Computed values

## BiSbSe₂Te, Si_Sb in a sheet, 1 out of 7
HSE06+D3(BJ) results
remark: doubtful
electron affinity: 4.6 eV

## Ti₅Te₂Se₂(110) surface (#12), film 10.0 angstroms in thickness
PET-OMat-S (machine-learned potential) results
surface energy: 1.1 J/m2

## CaF2-type CoSi₂(110) surface, film 5.6 angstroms in thickness
PBEsol results
surface energy: 2.0 J/m2

## NbWS₂Te₂ (#156), neutral W_Nb, periodic cell with 24 atoms
PBE+D3(BJ) results
mean outward shift of the defect site's first shell of neighbours: -0.034 Å
largest shift of a host atom: 0.086 Å

## Ge₄S₂SeTe (#6), free-standing 2D crystal, 2L
GLLB-SC results
hole mass (harmonic mean over directions): 0.535 m_e

## InGa2P3 (Imm2), (010) surface, 17.7 Å film
HSE06@PBE results
ionization energy: 5.7 eV

## Heusler Co₂MnGa(110) surface (#225), film 8.0 angstroms in thickness
PBEsol results
density of states within about 0.2 eV of the Fermi level: 0.974 states/eV per atom
spin polarisation near the Fermi level: 22.20 %
largest spin moment on one atom: 3.135 μB

## YH₂F (#191)
PBEsol results
lattice constant a: 3.816 Å
lattice constant c: 4.319 Å
density: 3.352 g/cm³
mean distance to the nearest neighbour: 2.181 Å
mean distance from Y to its 8 nearest neighbours: 2.192 Å

## In₃GaSe₃S (#156), at a (0001) biaxial strain of -1.5%, indices referred to the ordered structure's axes
r²SCAN+D3(BJ) results
calculated widest gap near the Fermi level: 1.167 eV
calculated gap between filled and empty levels: 1.167 eV

## gamma-LiAlO₂(001) surface, film 6.3 angstroms in thickness
PW91 results
remark: doubtful: it includes the strain energy of another functional's geometry
surface energy: 1.7 J/m2

## Y2O3 (R-3c)
PBEsol results
bulk modulus: 147 GPa
measured: Y2O3 (C-type cubic bixbyite, Ia-3): bulk modulus 147 GPa (powder, high-pressure XRD)

## Bi2Sb2SeTe5, As substituting for Te (next to 1 Bi and 2 Sb) in a sheet, 10% As
SCAN results
work function: 5.3 eV

## AlInGa₄As₆(010) surface (#8), film 12.2 angstroms in thickness
HSE06@PBE results
ionization energy: 5.4 eV

## ordered Sc₀.₅In₀.₅N (#2), neutral V_Sc (site 1 of 2), periodic cell with 24 atoms
r2SCAN results
mean outward shift of the defect site's first shell of neighbours: 0.148 Å
largest shift of a host atom: 0.164 Å

## W3Re (R-3m), (0001) surface, 5.4 Å film
PBEsol results
surface energy: 3.7 J/m2

## Ta2HfNbCo6Ga2 (P3m1)
r2SCAN results
density of states within about 0.4 eV of the Fermi level: 1.139 states/eV per atom

## Ta₂NbW₅C₂N₆ (#107)
LDA results
calculated band gap: 0.0 eV

## GaAlPSb (R3m), (11-20) surface, 8.2 Å film
PBEsol results
ionization energy: 5.0 eV

## Pt₂NiTe₃(100) surface (#12), film 8.3 angstroms in thickness
PBE results
density of states within about 0.2 eV of the Fermi level: 0.544 states/eV per atom

## Sc5AlN6 (P31m)
PBE results
volume: 13 Å³/atom

## BaSn5 (P6/mmm), (11-20) surface, 8.0 Å film
r2SCAN results
surface energy: 0.5 J/m2

## monoclinic Cu2GeS3 (Cc)
PW91 results
remark: doubtful: it includes the strain energy of another functional's geometry
formation energy: -0.3 eV/atom
measured: formation enthalpy -213.7 kJ/mol (298 K, EMF with Cu4RbCl3I2 solid electrolyte)

## orthorhombic SrHfO₃(001) surface (#62), film 5.7 angstroms in thickness
PBE results
electron affinity: 2.0 eV

## LaAgOS (P4/nmm), (100) surface, 16.4 Å film
PBE+D3(BJ) results
electron affinity: 2.9 eV